Calculated properties

Sr2TiCrO6 [P4/mmm], -2.25% biaxial strain in the (001) plane, other dimensions held by PBE -> computed band gap 0.00 eV
GeSi3 [Cm], +1% uniaxial strain along [100] by Tersoff (force field) -> energy relative to the unstrained cell 0.900 meV/atom, uniaxial stress, positive in tension 1.409 GPa
Y3TaO7 [C2221], +3% biaxial strain in the (001) plane by PBEsol -> longest distance from Ta to its first shell of neighbours 2.066 Å, strain normal to the (001) plane -1.958 %
KLaAsCl [R3m] by PET-OMAD-S (machine-learned potential) -> volume 31.0 Å³/atom
InGaAsSb [P3m1], -2.4% biaxial strain parallel to (0001) by PBE -> volume 29.0 Å³/atom
SrGeO₂, two-dimensional structure by PBE -> computed smallest direct gap 2.509 eV
InAlP₂ [R3m], -2% biaxial strain parallel to (0001) by r2SCAN -> hole mass (harmonic mean over directions) 0.341 m_e
Ir₄CoCu₄Al₇ [Cmm2], -1.5% biaxial strain parallel to (100) by MACE-MPA-0 (machine-learned potential) -> volume 13.2 Å³/atom
La2FeAlO6 [Fm-3m], at 7.5 GPa by SevenNet-0 (machine-learned potential) -> volume 11.2 Å³/atom
BaB₂C₆ [Amm2] by PBE -> formation energy -0.24 eV/atom
w-InN by PBE -> shear modulus (Hill average) 52.90 GPa, Young's modulus (Hill average) 138.5 GPa, elastic constant C11 199.3 GPa, elastic constant C12 92.86 GPa, elastic constant C13 75.46 GPa, elastic constant C33 205.4 GPa [experiment: C12 104 GPa (298 K); InN (P63mc): C11 225 GPa (film, grazing-incidence inelastic x-ray scattering), C13 108 GPa (film, grazing-incidence inelastic x-ray scattering), C33 265 GPa (film, grazing-incidence inelastic x-ray scattering)]
Zn₄SSe₂Te [P3m1], +0.8% biaxial strain parallel to (0001) by PBE -> volume 24.4 Å³/atom
Se [P3₁21], (0001)-plane biaxial strain: -2.25%, cell clamped out of plane by PET-OMAD-S+D3(BJ) (machine-learned potential) -> energy relative to the unstrained cell 6.225 meV/atom, mean in-plane stress, positive in tension -2.190 GPa
WVS₄ [P6̄m2], -2% biaxial strain parallel to (0001) by PBE+D3(BJ) -> magnetic moment 0.11 μB/atom
ZrVSi₂ [Pmmm], at the lattice parameters of ZrHfSi₂ by PBE (remark: doubtful) -> mean Fermi velocity 3.367 10⁵ m/s
Ba₃ZrTi₂O₉ [Amm2], (001)-plane biaxial strain: +2%, cell clamped out of plane by r2SCAN+D3(BJ)-ATM -> computed smallest direct gap 2.783 eV